DFT results

We ran MACE-MPA-0+D3(BJ) (machine-learned potential) on Na4Cl3Br [I4/mmm] (-0.75% biaxial strain in the (100) plane) and found that its volume is 22.5 Å³ per atom.

When orthorhombic Ba2SiO4 [Pnma] (at 3 GPa) is calculated with PET-OMAD-S (machine-learned potential), the volume is 15.1 Å³ per atom. In experiments on Ba2SiO4 (Pnma) at ambient pressure, the volume is 15.84 Å³/atom (diffraction).

When ordered Ta0.5Nb0.5Co3 [P4/mmm, #123] (+1.5% uniaxial strain along [001]) is calculated with SevenNet-0 (machine-learned potential), the volume is 12.1 Å³ per atom.

When Ta3AlC2 [P6_3/mmc, #194] (-1% uniaxial strain along [0001]) is calculated with PET-MAD-S 1.6 (machine-learned potential), the volume is 13.1 Å³ per atom. Experiment gives unstrained Ta3AlC2 (P63/mmc) a volume of 13.18 Å³/atom (293 K, diffraction).

When ZrWSi [Ima2, #46] is calculated with LDA, the volume is 16.1 Å³ per atom.

When ordered Mg0.5Zn0.5Se [Cm, #8] is calculated with r2SCAN, the volume is 24.5 Å³ per atom.

When TaNbO5 [I4mm, #107] is calculated with SevenNet-0 (machine-learned potential), the volume is 19.5 Å³ per atom.

We ran PET-OMAD-S (machine-learned potential) on ScAlO3 (scandium aluminate) [R-3c, #167] (at 2.5 GPa) and found that its volume is 9.3 Å³ per atom. In the lab, ScAlO3 (Pnma) at ambient pressure shows a volume of 9.30 Å³/atom (diffraction).

We ran r²SCAN+rVV10 on PbTeO3 [P21/m] (+1% uniaxial strain along [010]) and found that its volume is 17.1 Å³ per atom. Experimentally, unstrained PbTeO3 (C2/c) has a volume of 17.79 Å³/atom (diffraction).

When wurtzite cadmium telluride [P6_3mc, #186] is calculated with rSCAN, the volume is 35.4 Å³ per atom. In the lab, CdTe (F-43m) shows a volume of 34.01 Å³/atom (diffraction).

We ran bond-order (force field) on Cd3Se2Te [P3m1, #156] (+3% biaxial strain in the (0001) plane) and found that its volume is 30.6 Å³ per atom.

When BrF3 (bromine trifluoride) [Cmc2_1, #36] (-0.5% biaxial strain in the (001) plane) is calculated with PBE+D3(BJ), the volume is 16.8 Å³ per atom. In experiments on unstrained BrF3 (Cmc21), the volume is 16.07 Å³/atom (diffraction).

When YSc2Al2N5 [I4mm] is calculated with vdW-DF-C09, the volume is 11.1 Å³ per atom.

When ZrMoN2 [P-3m1, #164] (+0.5% biaxial strain in the (11-20) plane) is calculated with PET-MAD-S 1.6 (machine-learned potential), the volume is 11.3 Å³ per atom.

When Li2TaNbO6 [R3] (-0.8% uniaxial strain along [11-20]) is calculated with PBEsol, the volume is 10.5 Å³ per atom.

When PtSSe [P-1, #2] (P-1 order with 62% unlike pairs) is calculated with PBE+D3(BJ), the volume is 18.6 Å³ per atom.

We ran vdW-DF-cx on InGaAlSb3 [Imm2, #44] (+2% biaxial strain in the (100) plane) and found that its volume is 32.5 Å³ per atom.

When Si3Ge2Sn [P3m1, #156] (+2.25% uniaxial strain along [1-100]) is calculated with PET-MAD-S 1.6 (machine-learned potential), the volume is 23.5 Å³ per atom.

When Mg5ZnSe6 [R3] is calculated with LDA, the volume is 24.8 Å³ per atom.

We ran LDA on PdS (palladium(II) sulfide) [P4_2/mmc, #131] and found that its volume is 17.9 Å³ per atom. In experiments on PdS (P42/m), the volume is 17.08 Å³/atom (diffraction).

We ran PBE on PbSi2Ge3 [C222, #21] (-1.5% biaxial strain in the (010) plane) and found that its volume is 24.7 Å³ per atom.

When ordered In0.5Ga0.5P0.5As0.5 [R3m, #160] (-0.5% biaxial strain in the (0001) plane) is calculated with PET-OMat-S (machine-learned potential), the volume is 24.9 Å³ per atom.

When ScCdInO4 [R3m, #160] is calculated with LDA, the volume is 13.2 Å³ per atom.

We ran PBE on Y2HgZrO6 [P2_1/c, #14] and found that its volume is 15.2 Å³ per atom.

We ran PBEsol on WRuIrCo [Pmmm, #47] and found that its volume is 13.2 Å³ per atom.

When rutile stannic oxide is calculated with PBEsol, the volume is 12.2 Å³ per atom. When it is measured, the volume is 11.91 Å³/atom (diffraction).

When A7 antimony (at 1.5 GPa) is calculated with PBEsol, the volume is 28.9 Å³ per atom. In experiments on Sb (R-3m) at ambient pressure, the volume is 29.96 Å³/atom (4 K, diffraction).

We ran Tersoff (force field) on SiO2 [C2] and found that its volume is 18.6 Å³ per atom. Experimentally, SiO2 (P3221) has a volume of 12.56 Å³/atom (diffraction).

When CaSnPbCl6 [P312, #149] (-2.4% biaxial strain in the (0001) plane) is calculated with PBEsol, the volume is 28.8 Å³ per atom.

When GeSn2N4 [Pm, #6] (at 2 GPa) is calculated with PBEsol, the volume is 14.5 Å³ per atom.

We ran PBEsol on Pt2Si (diplatinum silicide) [I4/mmm, #139] (+2.4% uniaxial strain along [100]) and found that its volume is 15.4 Å³ per atom. Measurements on unstrained Pt2Si (I4/mmm) find a volume of 15.49 Å³/atom (diffraction).

When MgCr2O4 [Cmc21] (+1% uniaxial strain along [001]) is calculated with PBE, the volume is 9.6 Å³ per atom. Experimentally, unstrained MgCr2O4 (Fd-3m) has a volume of 10.33 Å³/atom (diffraction).